First-principles data

| crystal | space group | system | experiment | theory | remark | theoretical band gap [eV] |
|---|---|---|---|---|---|---|
| orthorhombic zinc silicon nitride | Pna2₁ | - | - | HSE06 | - | 5.2 |
| Ba2Sr2Hf3ZrO12 | P-1 | - | - | HSE06 | - | 5.2 |
| orthorhombic GeS | Pnma | sheet, 2 layers | GeS (Pnma): band gap = 1.6 eV (nanostructure, 60 layers, absorption edge) | LDA | - | 1.2 |
| PbGe | F4̄3m | (110) slab, 11.4 Å thin film | - | PBEsol | - | 0.0 |
| ordered In₀.₅Al₀.₅N | P3m1 | - | In0.5Al0.5N (alloy, wurtzite, P63mc): optical gap = 2.56 eV (film, sputtered on sapphire, degenerate n-type 10^20-10^21 cm-3, Burstein-Moss shifted) | AM05 | - | 1.1 |
| rock-salt LiCl | Fm-3m | (001) surface, 12.9 Å film | bulk LiCl (NaCl structure, Fm-3m): band gap = 9.4 eV | PBEsol | - | 5.9 |
| BiSbSTe₂ | R3m | two-dimensional crystal, 1 monolayer | - | PBE+D3(BJ) | - | 1.2 |
| VNbTa₂O₁₀ | Pm | - | - | HSE06 | - | 2.3 |
| ThNa₂F₆ | P6̄2m | (101̄0) slab, 10.4 Å thin film | - | HSE06 | - | 8.6 |
| ordered PbS₀.₅Se₀.₅ | R3̄m | (112̄0) slab, 6.5 Å thin film | bulk PbS0.5Se0.5 (alloy, Fm-3m): band gap = 0.33 eV (300 K) | HSE03 | doubtful: the step to a band edge, which was taken from another method's bands, may not hold here | 0.0 |
| Sb4Se3S3 | - | sheet | - | SCAN | - | 1.1 |
| WMoSe4 | Pm | sheet, 1 layer | Mo0.5W0.5Se2 (monolayer, P63/mmc): optical gap = 1.63 eV (monolayer, 12 K, photoluminescence) | HSE06@PBE | - | 2.0 |
| CsCl-type HgLa | - | (110) slab, 13.8 Å thin film | - | LDA | - | 0.0 |
| ScYN₂ | P4/mmm | - | - | r2SCAN | - | 0.4 |
| RbInTe2 | I4/mcm | (101) surface, 5.6 Å film | - | HSE06@PBE | - | 2.6 |
| ZnSr₂TeO₆ | Fm3̄m | - | ZnSr2TeO6 (C2/m): band gap = 4.14 eV (powder, 298 K, diffuse reflectance) | revPBE | - | 1.5 |